NaSbO3 (space group Pm-3m)
functional: r2SCAN
net magnetic moment: 0.00 μB/atom

Th4SbTe3 (space group Pm-3m)
functional: r²SCAN, from the optical spectrum
plasma energy of the free electrons: 4.88 eV

Pt3Pb2Te2 (space group Pmmn)
functional: r²SCAN+rVV10
computed band gap: 0.00 eV

Ca3Y5P4 (space group R-3m)
functional: r2SCAN
net magnetic moment: 0.00 μB/atom

Pt3In4 (space group P4/mmm)
functional: r2SCAN
net magnetic moment: 0.00 μB/atom

Li2BiSbO6 (space group R3)
functional: r2SCAN
net magnetic moment: 0.00 μB/atom

RbCaH3 (space group Pm-3m)
functional: r²SCAN+rVV10
volume: 18.1 Å³/atom
measured: volume = 18.80 Å³/atom (diffraction)

AgNbMoO6 (space group Ima2)
functional: r²SCAN with independent particles and HSE06's gap
electronic permittivity by independent particles: 4.59
Abbe number: 15.4
spread of the onset of absorption between polarisations: 0.03 eV
absorption coefficient at 589 nm: 0.00 per μm

YThP2 (space group I41/amd)
functional: r2SCAN
resistivity at 300 K of a square wire 8 nm wide in r2SCAN: 26.7 μΩ cm

ReSeS (space group P-1)
functional: r²SCAN+rVV10
density: 8.34 g/cm³
energy above competing phases: -2 meV/atom
cohesive energy: 5.16 eV/atom

Tl3SCl (space group Pnma)
functional: r²SCAN+rVV10
volume: 29.3 Å³/atom

TiP2S6 (space group Fdd2)
functional: r²SCAN+rVV10
computed band gap: 1.58 eV

MgIn2Se4 (space group R-3m)
functional: a fit to the RPA's screening (on r²SCAN's bands)
inverse range of the screening: 1.17 Å⁻¹

WOSBr (space group C2)
functional: r²SCAN+rVV10
volume: 20.3 Å³/atom

TiMoBe4 (space group F-43m)
functional: PBEsol
density: 4.77 g/cm³
states at Fermi level: 0.55 per eV per atom

Li2Zn2Ge (space group I41/amd)
functional: PBEsol
resistivity at 300 K of a square wire 8 nm wide: 44.8 μΩ cm

Li3Pd2Cu (space group P-3m1)
functional: r2SCAN
net magnetic moment: 0.00 μB/atom

Na3AsS3 (space group P213)
functional: r²SCAN+rVV10
static dielectric constant: 9.4

CsCdP (space group Cmcm)
functional: r²SCAN+rVV10
net magnetic moment: 0.00 μB/atom

ZrRu2Be (space group Fm-3m)
functional: LDA
net magnetic moment: 0.00 μB/atom

Ti4Mo2ZnGe (space group P4/mmm)
functional: isotropic Eliashberg theory in PBEsol
superconducting temperature by isotropic Eliashberg theory: 0.0 K

La4H9 (space group P4/mmm)
functional: r²SCAN+rVV10
density: 5.28 g/cm³
energy above competing phases: 7 meV/atom
cohesive energy: 3.66 eV/atom
states at Fermi level: 0.21 per eV per atom

ZnF3 (space group R-3c)
functional: r2SCAN
formation energy: -1.85 eV/atom

TiO (space group P-62m)
functional: PBEsol
rise of the phonon-limited resistivity with temperature at 300 K: 0.46 % per K

CaSn2F6 (space group Pnnm)
functional: r2SCAN
net magnetic moment: 0.00 μB/atom

alpha-cristobalite GaPO4
functional: r2SCAN
electronic permittivity: 2.46
lowest optical vibration at Γ: 65 cm⁻¹
highest vibration at Γ, with the longitudinal shift: 1209 cm⁻¹
measured: GaPO4 (P3121): electronic permittivity = 2.57 (optical)

Rb3Ta3O6(BO3)2 (space group P-62m)
functional: r2SCAN
static dielectric constant: 60.6

TaWAs4 (space group Cm)
functional: LDA
density: 10.92 g/cm³
states at Fermi level: 0.42 per eV per atom

Au2Bi (space group Fd-3m)
functional: r2SCAN
density: 15.49 g/cm³
energy above competing phases: 21 meV/atom
cohesive energy: 3.02 eV/atom
states at Fermi level: 0.21 per eV per atom
measured: density = 15.892 g/cm³ (maldonite, cubic, 298 K)

KNaCd2P2 (space group Pmma)
functional: rev-vdW-DF2
net magnetic moment: 0.00 μB/atom

CuAsTe2 (space group P3m1)
functional: HSE06
volume: 25.8 Å³/atom

Li2Al5H (space group R-3m)
functional: r2SCAN
net magnetic moment: 0.00 μB/atom